* V2Mo2O11 in P2_1/m, no. 11: r2SCAN+U calculated least direct gap 2.24 eV, calculated band gap with spin-orbit coupling 2.04 eV
* chalcopyrite AuInTe2: DFT-HSE06 calculated least direct gap 0.05 eV
* wurtzite-derived Mg2PN3: HSE06+D3 calculated least direct gap 5.89 eV, density 3.23 g/cm³, energy above competing phases -260 meV/atom
* OsSb2 (osmium diantimonide) in Pnnm, no. 58: DFT-HSE06 calculated least direct gap 1.45 eV, calculated band gap with spin-orbit coupling 0.93 eV; vs measured: band gap 0.21 eV (powder, 298 K, diffuse reflectance)
* Zn3SeS2 in P3m1, no. 156: r2SCAN+rVV10 calculated least direct gap 2.12 eV
* Cd2OS in I-42d, no. 122: DFT-HSE06 calculated least direct gap 1.32 eV, calculated band gap with spin-orbit coupling 1.32 eV
* TlSmF4 in Pnma, no. 62: DFT-HSE06 (remark: 4f levels left out) calculated least direct gap 4.42 eV
* BiInO4 in Cmmm, no. 65: DFT-HSE06 calculated least direct gap 0.94 eV, calculated band gap with spin-orbit coupling 0.99 eV, density 8.12 g/cm³, energy above competing phases 55 meV/atom
* Ba5CaMo4O18 in C2, no. 5: DFT-HSE06 calculated least direct gap 4.37 eV, calculated band gap with spin-orbit coupling 4.34 eV, density 5.64 g/cm³, energy above competing phases 86 meV/atom
* HgZn2Te3 in Cc: DFT-HSE06 calculated least direct gap 1.44 eV
* MgSO3 (magnesium sulphite) in R-3, no. 148: DFT-HSE06 calculated least direct gap 6.47 eV
* ScSbO4 in Cmmm, no. 65: DFT-HSE06 calculated least direct gap 3.46 eV, calculated band gap with spin-orbit coupling 3.46 eV
* CuMg3O4 in Pm-3m, no. 221: DFT-HSE06 calculated least direct gap 2.00 eV, density 4.46 g/cm³, energy above competing phases 56 meV/atom
* HgCd5O6 in C2/m, no. 12: DFT-HSE06 calculated least direct gap 0.33 eV, calculated band gap with spin-orbit coupling 0.24 eV
* Ba2(O2)F2 in Cmce, no. 64: DFT-HSE06 calculated least direct gap 4.34 eV, calculated band gap with spin-orbit coupling 4.32 eV, density 5.31 g/cm³, energy above competing phases 186 meV/atom
* NaPrO2 in I4_1/amd, no. 141: DFT-HSE06 (remark: 4f levels left out) calculated least direct gap 4.80 eV
* Ho2HgO4 in C2/m, no. 12: DFT-HSE06 (remark: 4f levels left out) calculated least direct gap 3.86 eV, calculated band gap with spin-orbit coupling 3.64 eV
* Na6U2Mo4O21 in P-1, no. 2: DFT-HSE06 calculated least direct gap 4.09 eV
* Pb5S2Br6 in C2/m, no. 12: DFT-HSE06 calculated least direct gap 2.56 eV
* MoSBr in F-43m, no. 216: DFT-HSE06 calculated least direct gap 1.80 eV, calculated band gap with spin-orbit coupling 1.72 eV
* Zr3O3N2 in Cmcm, no. 63: DFT-HSE06 calculated least direct gap 4.21 eV, calculated band gap with spin-orbit coupling 4.08 eV
* ordered Hf0.5Zr0.5O2 in P2_1, no. 4: DFT-HSE06 calculated least direct gap 5.85 eV
* chalcopyrite BeGeP2: HSE06+D3 calculated least direct gap 1.81 eV, calculated band gap with spin-orbit coupling 1.48 eV, density 3.56 g/cm³, energy above competing phases -38 meV/atom
* Sr4HfSn5O16 in Cm, no. 8: r2SCANh calculated least direct gap 3.69 eV, calculated band gap with spin-orbit coupling 3.59 eV, density 5.71 g/cm³, energy above competing phases 156 meV/atom
* CsInI2 in P2_1/c, no. 14: DFT-HSE06 calculated least direct gap 2.52 eV, calculated band gap with spin-orbit coupling 2.34 eV
* CaTa2O6 (calcium metatantalate) in Pnma, no. 62: DFT-HSE06 calculated least direct gap 5.15 eV, calculated band gap with spin-orbit coupling 5.13 eV; vs measured: CaTa2O6 (phase not stated): band gap 4.0 eV
* K2NiF4-type calcium orthosilicate: DFT-HSE06 calculated least direct gap 6.96 eV
* ordered In0.75Ga0.25Sb in P-43m, no. 215: DFT-HSE06 calculated least direct gap 0.40 eV
* Zn2FeV3O11 in P-1, no. 2: r2SCAN+U calculated least direct gap 2.46 eV
* Bi2TeBr in R-3m, no. 166: DFT-HSE06 calculated least direct gap 0.07 eV, calculated band gap with spin-orbit coupling 0.00 eV
* HfO2 (hafnium(IV) oxide) in P4_2/nmc, no. 137: DFT-HSE06 calculated least direct gap 6.44 eV; vs measured: HfO2 (monoclinic, P21/c): smallest direct gap 5.61 eV (powder, 300 K, diffuse reflectance)
* BiGaO3 in R3m, no. 160: DFT-HSE06 calculated least direct gap 4.58 eV, calculated band gap with spin-orbit coupling 4.00 eV